DFT results

| Compound | Symmetry | Case | Method | Remark | Result | measured |
|---|---|---|---|---|---|---|
| Ag₃Br₃INa | Cm | - | PBEsol | - | volume 31 Å³ per atom | - |
| AlLa₂Rh₃ | R3̄m | - | r2SCAN | - | volume 19 Å³ per atom | - |
| H₆Hf₂Te₃Ti | Cm | - | HISS+SOC | - | volume 13 Å³ per atom | - |
| MoW₄ | Fmmm | ε_[010] = +2.4%, uniaxial | r2SCAN | - | longest Mo–X distance (X = first-shell neighbor) 2.782 Å; average lateral strain -0.651 % | - |
| Br₆ScSnTl | P312 | ε_[11̄00] = +0.75%, uniaxial | SevenNet-l3i5 (machine-learned potential) | - | strain energy 0.056 meV per atom; tension-positive uniaxial stress 0.061 GPa | - |
| AlCa₂GaO₁₀Ta₂ | C2 | - | PBEsol | - | average high-frequency dielectric constant 4.107; n_avg (long-wavelength limit, mean over directions) 2.026 | - |
| RhPd | P4/mmm | on the lattice of RhNi | r2SCAN | - | avg. NN distance rNN 2.558 Å; mean bond length between the Pd site and its 12 nearest neighbours 2.583 Å | - |
| H₂K₂SSe | Pm | - | WC | - | conduction-band effective mass 0.36 m_0 | - |
| BaMg₂S₃ | P3̄m1 | - | HSE06 | - | conduction-band effective mass 0.49 m_0 | - |
| As₃BiTi₂ | Fmm2 | - | LDA | - | volume 18 Å³ per atom | - |
| Ta2Nb2CN | Imm2 | - | PBEsol | doubtful | dimensionless electron–phonon coupling λel-ph 1.042; electronic mean free path ℓ at 300 K 1.352 nm | - |
| I₃Rb₂Tl | Immm | - | LDA | - | volume 43 Å³ per atom | - |
| zinc-blende BP | F4̄3m | - | CHGNet 0.3.0 (machine-learned potential) | - | volume 12 Å³ per atom | volume = 11.68 Å³/atom (diffraction) |
| Ba₂Mg₃Si | R3̄m | - | SevenNet-0 (machine-learned potential) | - | single-crystal elastic constant C44 13.42 GPa; polycrystalline Poisson's ratio ν (Hill average) 0.315; aggregate compressional wave velocity VP 3.677 km/s; shear sound speed (polycrystalline) 1.912 km/s; Debye temperature derived from elastic moduli 206.1 K | - |
| CaF₂ | P4₂/mnm | - | PET-OMAD-S (machine-learned potential) | - | volume 16 Å³ per atom | CaF2 (Fm-3m): volume = 13.59 Å³/atom (diffraction) |
| AgB₂KO₄ | Cm | - | PBEsol | - | volume 15 Å³ per atom | - |